With DFT (LDA), we obtain for RhMn (P4/mmm) (remark: not the ground state) a mass density of 11.07 g/cm³, an average nearest-neighbour interatomic distance of 2.551 Å, a unit cell dimension a of 2.572 Å, a unit-cell edge length c of 3.579 Å and an average distance from the Mn site to its 14 nearest neighbors of 2.704 Å. Experiment gives it a = 2.779, c = 3.56 Å (diffraction). With DFT-PBEsol, we obtain for Cr₂MnSb₃ (P3̄m1) a mass density of 7.562 g/cm³, an average nearest-neighbour interatomic distance of 2.685 Å, a unit cell dimension a of 3.970 Å, a unit-cell edge length c of 16.86 Å and an average distance from the Sb site to its 6 nearest neighbors of 2.689 Å. With DFT-PBE, we obtain for δ-TiH₂ (-1.5% biaxial strain in the (110) plane) a mass density of 3.841 g/cm³, an average nearest-neighbour interatomic distance of 1.901 Å, a minimum first-shell coordination distance d_min of Ti of 1.901 Å, a longest Ti–X distance (X = first-shell neighbor) of 1.928 Å and an ε_⊥ (normal to the (110) plane) of 2.777 %. In the lab, unstrained TiH2 (fcc, Fm-3m) shows a density of 3.752 g/cm³. With DFT-PBE, we obtain for Cu₂GaAlO₄ (C2/m) a mass density of 5.504 g/cm³, an average nearest-neighbour interatomic distance of 1.900 Å, a unit cell dimension a of 11.62 Å, a lattice parameter b of 2.948 Å, a unit-cell edge length c of 5.126 Å and an angle β between the conventional lattice vectors a and c of 98.44 °. Calculations on cubic perovskite CaSnO₃ (Pm3̄m) with DFT-PBE yield a mass density of 5.141 g/cm³, an average nearest-neighbour interatomic distance of 2.197 Å, a unit cell dimension a of 4.057 Å and an average distance from the Sn site to its 6 nearest neighbors of 2.029 Å. As measured, CaSnO3 (Pm-3m) has a = 3.945 Å (diffraction). As measured, CaSnO3 (perovskite type, Pnma) has a density of 5.572 g/cm³ (X-ray cell volume). With DFT-PBE, we obtain for TaMo₂ (I4/mmm) a mass density of 12.49 g/cm³, an average nearest-neighbour interatomic distance of 2.757 Å, a unit cell dimension a of 3.201 Å, a unit-cell edge length c of 9.670 Å and an average distance from the Ta site to its 8 nearest neighbors of 2.801 Å. Calculations on InLiP2O6 (C2) with PBE+D3(BJ) yield a mass density of 3.905 g/cm³, an average nearest-neighbour interatomic distance of 1.692 Å, a unit cell dimension a of 5.128 Å, a lattice parameter b of 8.865 Å, a unit-cell edge length c of 5.505 Å and an angle β between the conventional lattice vectors a and c of 108.1 °. Calculations on TlBPAs (R3m) with DFT-PBEsol yield a mass density of 6.761 g/cm³, an average nearest-neighbour interatomic distance of 2.149 Å, a unit cell dimension a of 3.746 Å, a unit-cell edge length c of 19.47 Å and an average distance from the Tl site to its 4 nearest neighbors of 2.553 Å. With DFT-r2SCAN, we obtain for InGa2N3 (Imm2) a mass density of 6.455 g/cm³, an average nearest-neighbour interatomic distance of 1.980 Å, a unit cell dimension a of 3.286 Å, a lattice parameter b of 9.907 Å, a unit-cell edge length c of 4.683 Å and an average distance from the N site to its 4 nearest neighbors of 2.025 Å. Calculations on CdMg₄SSe₄ (Imm2) with DFT-PBEsol yield a mass density of 3.588 g/cm³, an average nearest-neighbour interatomic distance of 2.543 Å, a unit cell dimension a of 4.185 Å, a lattice parameter b of 4.188 Å, a unit-cell edge length c of 29.44 Å and an average distance from the Mg site to its 4 nearest neighbors of 2.555 Å. With DFT-PBEsol, we obtain for BaPd₂PSb (P4mm) a mass density of 7.399 g/cm³, an average nearest-neighbour interatomic distance of 2.676 Å, a unit cell dimension a of 4.331 Å, a unit-cell edge length c of 6.018 Å and an average distance from the Sb site to its 5 nearest neighbors of 2.717 Å. With DFT-r2SCAN, we obtain for orthorhombic SrHfO₃ (Pnma) a mass density of 7.689 g/cm³, an average nearest-neighbour interatomic distance of 2.167 Å, a unit cell dimension a of 5.780 Å, a lattice parameter b of 8.147 Å, a unit-cell edge length c of 5.762 Å and a shortest distance between hafnium and a neighbouring atom of 2.073 Å. In the lab, it shows a density of 7.6 g/cm³ (orthorhombic perovskite) and a = 4.069 Å (perovskite, pseudocubic cell, on the paper's own axes). Calculations on AgCuSn2 (Pnnm) with DFT-PBEsol yield a mass density of 8.297 g/cm³, an average nearest-neighbour interatomic distance of 2.675 Å, a unit cell dimension a of 5.251 Å, a lattice parameter b of 7.254 Å, a unit-cell edge length c of 4.296 Å and an average distance from the Ag site to its 8 nearest neighbors of 2.753 Å. Calculations on B2 ZnRh with DFT-PBEsol yield a mass density of 10.56 g/cm³, an average nearest-neighbour interatomic distance of 2.581 Å, a unit cell dimension a of 2.980 Å and an average distance from the Zn site to its 8 nearest neighbors of 2.581 Å. Experimentally, ZnRh (Pm-3m) has a = 3.009 Å (X-ray diffraction). Calculations on PbF₄ (I4/mmm) with PBE+D3(BJ) yield a mass density of 6.030 g/cm³, an average nearest-neighbour interatomic distance of 2.065 Å, a unit cell dimension a of 4.354 Å and an average distance from the Pb site to its 6 nearest neighbors of 2.115 Å. Experimentally, it has a density of 6.7 g/cm³ (293 K) and a = 4.254 Å (powder, Guinier-de Wolff X-ray diffraction). Calculations on SnPbGe2 (R3m) with DFT-r2SCAN yield a mass density of 6.460 g/cm³, an average nearest-neighbour interatomic distance of 2.678 Å, a unit cell dimension a of 4.406 Å, a unit-cell edge length c of 21.61 Å and an average distance from the Pb site to its 4 nearest neighbors of 2.722 Å. Calculations on NiCu5 (R-3m) with DFT-PBE yield a mass density of 7.351 g/cm³, an average nearest-neighbour interatomic distance of 2.383 Å, a unit cell dimension a of 3.935 Å, a unit-cell edge length c of 19.03 Å and an average distance from the Ni site to its 8 nearest neighbors of 2.386 Å. With DFT-PBEsol, we obtain for HfTa2W2Cr (C2/m) a mass density of 15.82 g/cm³, an average nearest-neighbour interatomic distance of 2.698 Å, a unit cell dimension a of 8.756 Å, a lattice parameter b of 5.252 Å, a unit-cell edge length c of 5.161 Å and an angle β between the conventional lattice vectors a and c of 121.9 °. With rev-vdW-DF2, we obtain for ordered ReSe₀.₅Te₁.₅ (P3m1) a mass density of 9.431 g/cm³, an average nearest-neighbour interatomic distance of 2.647 Å, a unit cell dimension a of 3.590 Å, a unit-cell edge length c of 13.16 Å and an average distance from the Re site to its 6 nearest neighbors of 2.661 Å. Calculations on TaSiC₂ (P3m1) with DFT-PBEsol yield a mass density of 7.964 g/cm³, an average nearest-neighbour interatomic distance of 1.966 Å, a unit cell dimension a of 3.203 Å, a unit-cell edge length c of 10.94 Å and an average distance from the Ta site to its 4 nearest neighbors of 2.062 Å. Calculations on ZnCdFe₄O₈ (F4̄3m) with DFT-PBEsol (remark: not the ground state) yield a mass density of 5.719 g/cm³, an average nearest-neighbour interatomic distance of 2.002 Å, a unit cell dimension a of 8.502 Å and an average distance from the Fe site to its 6 nearest neighbors of 2.012 Å. With DFT-PBE, we obtain for MgCu₂S₂ (P4̄m2) a mass density of 4.042 g/cm³, an average nearest-neighbour interatomic distance of 2.435 Å, a unit cell dimension a of 4.136 Å, a unit-cell edge length c of 5.175 Å and an average distance from the S site to its 6 nearest neighbors of 2.448 Å. Calculations on ZrSSe (P3m1) with PBE+D3(BJ) yield a mass density of 4.848 g/cm³, an average nearest-neighbour interatomic distance of 2.613 Å, a unit cell dimension a of 3.687 Å, a unit-cell edge length c of 17.65 Å and an average distance from the Zr site to its 6 nearest neighbors of 2.621 Å. With rev-vdW-DF2, we obtain for SbCoO₂S (Pmm2) (remark: not the ground state) a mass density of 5.596 g/cm³, an average nearest-neighbour interatomic distance of 2.025 Å, a unit cell dimension a of 3.549 Å, a lattice parameter b of 4.202 Å, a unit-cell edge length c of 4.871 Å and an average distance from the Sb site to its 8 nearest neighbors of 2.681 Å. With DFT-PBE, we obtain for TiZrS3O (Amm2) a mass density of 3.765 g/cm³, an average nearest-neighbour interatomic distance of 2.265 Å, a unit cell dimension a of 3.397 Å, a lattice parameter b of 8.609 Å, a unit-cell edge length c of 7.579 Å and an average distance from the Ti site to its 2 nearest neighbors of 2.009 Å. With DFT-r2SCAN, we obtain for CaAg₂O₂ (I4₁/amd) a mass density of 6.230 g/cm³, an average nearest-neighbour interatomic distance of 2.128 Å, a unit cell dimension a of 5.482 Å, a unit-cell edge length c of 10.21 Å and an average distance from the Ca site to its 2 nearest neighbors of 2.238 Å. With DFT-PBEsol, we obtain for rock-salt InP (Fm-3m) a mass density of 5.950 g/cm³, an average nearest-neighbour interatomic distance of 2.730 Å, a unit cell dimension a of 5.460 Å and a shortest distance between indium and a neighbouring atom of 2.730 Å. In the lab, InP (F-43m) shows a density of 4.79 g/cm³ (300 K). Calculations on AlBNSb (R3m) with DFT-PBEsol yield a mass density of 5.002 g/cm³, an average nearest-neighbour interatomic distance of 1.842 Å, a unit cell dimension a of 3.397 Å, a unit-cell edge length c of 17.29 Å and an average distance from the Sb site to its 3 nearest neighbors of 2.214 Å. Calculations on AlBAs₂ (C2/m) with rev-vdW-DF2 yield a mass density of 4.226 g/cm³, an average nearest-neighbour interatomic distance of 2.104 Å, a unit cell dimension a of 12.58 Å, a lattice parameter b of 3.633 Å, a unit-cell edge length c of 6.537 Å and an angle β between the conventional lattice vectors a and c of 99.21 °. With DFT-PBE, we obtain for TaVO₄ (P2/m) (remark: not the ground state) a mass density of 7.266 g/cm³, an average nearest-neighbour interatomic distance of 1.999 Å, a unit cell dimension a of 4.721 Å, a lattice parameter b of 3.030 Å, a unit-cell edge length c of 4.729 Å and an angle β between the conventional lattice vectors a and c of 91.14 °. With DFT-PBE, we obtain for AuNi₂Sn (Amm2) a mass density of 11.77 g/cm³, an average nearest-neighbour interatomic distance of 2.663 Å, a unit cell dimension a of 4.325 Å, a lattice parameter b of 5.568 Å, a unit-cell edge length c of 10.14 Å and an average distance from the Ni site to its 12 nearest neighbors of 2.776 Å. Calculations on CuSe (P4/nmm) with rev-vdW-DF2 yield a mass density of 6.271 g/cm³, an average nearest-neighbour interatomic distance of 2.438 Å, a unit cell dimension a of 3.747 Å, a unit-cell edge length c of 5.377 Å and an average distance from the Cu site to its 8 nearest neighbors of 2.544 Å. In the lab, CuSe (P63/mmc) shows a density of 5.99 g/cm³ (298 K).